At the r2SCAN level, Cd3Zn5S6Se2 (space group P3m1) shows a volume per atom of 22.4 Å³ per atom. At the r2SCAN level, ZrCu2Cd (space group Fm-3m) shows a volume per atom of 16.0 Å³ per atom. At the PBEsol+D3(BJ) level, AgCu2GaS4 (space group I-42m) shows a volume per atom of 18.2 Å³ per atom. At the LDA level, MoN (space group Pm-3m) shows a volume per atom of 11.1 Å³ per atom. In experiments on MoN (P63mc), the volume is 10.01 Å³/atom (diffraction). At the PBEsol level, ScInN2 (space group I4_1/amd) ((001) plane strained biaxially by -0.75%) shows a volume per atom of 11.8 Å³ per atom. According to PET-OMat-S (machine-learned potential), Lu2C (space group P-3m1) has a volume per atom of 21.0 Å³ per atom. At the PET-OMat-S (machine-learned potential) level, Ta2Nb2MoP5 (space group P-6m2) shows a volume per atom of 15.7 Å³ per atom. At the PBEsol level, cubic NiP2 (space group Pa-3) shows a volume per atom of 13.1 Å³ per atom. In the lab, NiP2 (C2/c) shows a volume of 14.50 Å³/atom (diffraction). At the GFN1-xTB (tight binding) level, WMo3SSe7 (space group P3m1) (at 1.5 GPa) (remark: doubtful: it relaxed to a cell whose proportions differ from the given one's by over 8%) shows a volume per atom of 18.9 Å³ per atom. According to AM05, ZnCd3Te4 (space group Pmm2) has a volume per atom of 33.3 Å³ per atom. At the rSCAN level, Zr2PdSi2 (space group P4/mbm) shows a volume per atom of 16.9 Å³ per atom. At the BLYP level, Ba3Be3AsP2H3 (space group R3) shows a volume per atom of 18.9 Å³ per atom. At the rigid-ion Morse (force field) level, Sr2GeO4 (space group P2_1/m) (at 6 GPa) shows a volume per atom of 14.9 Å³ per atom. According to PBEsol, Ir2B (space group Pnnm) has a volume per atom of 12.2 Å³ per atom. At the HSE06 level, Y3InO (space group Pm-3m) shows a volume per atom of 21.7 Å³ per atom. At the PET-OMat-S+D3(BJ) (machine-learned potential) level, BrCl (space group Cm) shows a volume per atom of 31.9 Å³ per atom. According to PBEsol+U, AgCuGa2O4 (space group P-6m2) has a volume per atom of 11.4 Å³ per atom. According to vdW-DF2, Y4HfZrP6 (space group Cmmm) has a volume per atom of 22.4 Å³ per atom. According to PBEsol, Ga3B2P5 (space group Imm2) has a volume per atom of 16.2 Å³ per atom. According to r2SCAN, AgAu2InSb2 (space group P-4m2) has a volume per atom of 23.8 Å³ per atom. At the LDA level, Sb2STeSe (space group P2/m) shows a volume per atom of 26.7 Å³ per atom. According to HSE06, La4Lu3ScO12 (space group P-1) has a volume per atom of 14.3 Å³ per atom. According to LDA, CaTaNO2 (space group P4mm) has a volume per atom of 12.6 Å³ per atom. At the PET-OMat-S (machine-learned potential) level, NbW2Mo9 (space group Immm) shows a volume per atom of 16.0 Å³ per atom.